Q: What does SG4 give for IrSi2 [P-62m, no. 189]?
A: The formation energy is -0.42 eV/atom.

Task: estimate the r2SCAN result for In2Ga3P4As [R3m].
Answer: direction-averaged hole mass mh (harmonic mean) 0.232 m_e

Task: estimate the PET-OMAD-S (machine-learned potential) result for Ag2ZnPbSe4 [I-4].
Answer: bulk elastic modulus 51 GPa

Q: What does r2SCAN give for LiRhO2 [R3m]?
A: The cell volume per atom is 9.9 Å3/atom.

Task: estimate the PBEsol result for quaternary Heusler CrFeCoGa [F-43m] (remark: doubtful).
Answer: elastic tensor component C12 160.2 GPa, elastic tensor component C44 145.0 GPa, largest local magnetic moment (spin contribution) 2.480 μ_B, polycrystalline Poisson's ratio ν (Hill average) 0.293, polycrystalline longitudinal sound velocity 6.067 km/s and speed of sound (shear waves, polycrystal) 3.284 km/s

Q: What does TPSSh give for SnTiS2Se2 [P3m1, no. 156] (pressure: 4 GPa)?
A: The calculated minimum direct band gap is 0.636 eV.

Q: What does PBEsol give for AlGa3O4 [P1]?
A: The speed of sound (shear waves, polycrystal) is 3.131 km/s and the θD from the mean sound velocity is 419.3 K.

Task: estimate the r2SCAN+D3(BJ) result for CrSiTe3 [R-3, no. 148] (ε_[1-100] = +1.6%, uniaxial) (remark: without LO-TO splitting).
Answer: top zone-centre optical mode 517 cm^-1
When CrSiTe3 (R-3) is measured, the highest zone-centre phonon is 518 cm⁻¹ (at a low temperature, by Raman spectroscopy, on a single crystal).

Q: What does HSE06 give for BaPb2MgO [P4/mmm]?
A: The cell volume per atom is 27.2 Å3/atom.

Task: estimate the r2SCAN result for BaNiSi [P4/nmm, no. 129].
Answer: a-axis lattice constant 4.047 Å, unit-cell edge length c 9.964 Å, density 4.560 g/cm^3, average nearest-neighbor distance ⟨dNN⟩ 2.638 Å and mean Ba–neighbor distance (13 nearest neighbors) 3.640 Å

Task: estimate the PET-OMAD-S (machine-learned potential) result for In2NP [P3m1, no. 156] (pressure: 1 GPa).
Answer: lowest Γ-point phonon frequency excluding acoustic modes (imaginary reported as negative) 29.47 cm^-1

Q: What does LDA give for Li4Sr3SnGeN6 [Cm, no. 8]?
A: The electron effective mass is 0.28 m_e.

Task: estimate the HSE03 result for La4In2O [I4/mmm].
Answer: lowest Γ-point phonon frequency excluding acoustic modes (imaginary reported as negative) 19.33 cm^-1

Task: estimate the PBEsol result for Li2O [Fm-3m, no. 225].
Answer: calculated minimum direct band gap 5.344 eV

Task: estimate the HSEsol result for InZn [I4_1/amd, no. 141].
Answer: cell volume per atom 19.8 Å3/atom

Task: estimate the SevenNet-0 (machine-learned potential) result for PtLiAgSb [F-43m, no. 216].
Answer: cell volume per atom 17.5 Å3/atom

Task: estimate the PBEsol result for PbSn [Pmna, no. 53].
Answer: DOS within ~0.2 eV of EF 0.199 states/eV per atom

Q: What does PBEsol give for CsLiSe [P4/nmm, no. 129] (remark: doubtful)?
A: The electron effective mass is 0.61 m_e.

Q: What does TM give for InGaSb [P6_3/mmc, no. 194]?
A: The formation energy is 0.00 eV/atom.

Task: estimate the LDA result for ordered LiGaSe1.5Te0.5 [C2, no. 5].
Answer: cell volume per atom 23.7 Å3/atom

Q: What does N12-SX give for HfFeNiSi2 [I-4m2, no. 119]?
A: The calculated band-gap energy is 0.00 eV.

Q: What does r2SCAN give for NiZrF6 [Fm-3m, no. 225] (under biaxial strain of -1.5% in the (001) plane)?
A: The largest local magnetic moment (spin contribution) is 1.774 μ_B, the strain energy per atom is 5.865 meV atom⁻¹ and the direction-averaged in-plane stress σip (positive for tension) is -4.094 GPa.

Task: estimate the PBEsol result for CaLuZn4 [F-43m, no. 216].
Answer: Drude ħω_p (rms average over x, y and z) 4.896 eV, ⟨ρλ⟩ (orientational average) 13.44 10⁻¹⁶ Ω m², polycrystalline Poisson's ratio ν (Hill average) 0.231, polycrystalline longitudinal sound velocity 4.214 km/s, speed of sound (shear waves, polycrystal) 2.493 km/s and θD from the mean sound velocity 313.1 K

Task: estimate the r2SCAN result for Au3NbSeTe3 [R3m, no. 160].
Answer: calculated minimum direct band gap 1.414 eV